{"formula": "Mg2In2Te5", "sg": "C2, no. 5", "xc": "DFT-HSE06", "calculated band gap [eV]": 2.02}
{"formula": "β-CaP2O6", "xc": "DD-r2SCANH", "calculated band gap [eV]": 9.97}
{"formula": "α-Cu3V2O8", "xc": "DFT-HSE06", "calculated band gap [eV]": 3.32, "expt.": "band gap = 2.18 eV (powder, diffuse reflectance)"}
{"formula": "Lu6ScIn5O18", "sg": "Cm, no. 8", "xc": "r2SCANh", "calculated band gap [eV]": 3.42}